With PBEsol, we obtain for hexagonal BiAlO3 (P6_3/mmc) (remark: without LO-TO splitting) a maximum zone-center phonon frequency (no LO-TO splitting) of 809 cm-1.
Calculations on Si4CGe3 (Amm2) (-1.5% uniaxial strain along [100]) with PBEsol yield a mean atomic volume of 18.1 Å³/atom.
With WC, we obtain for monoclinic zirconia (remark: doubtful: it includes the strain energy of another functional's geometry) a ΔE vs. fluorite phase of -46.15 meV atom⁻¹.
With MACE-MPA-0 (machine-learned potential), we obtain for CsCl-type nickel monosilicide a mean atomic volume of 11.1 Å³/atom. As measured, NiSi (Pnma) has a volume of 12.09 Å³/atom (diffraction).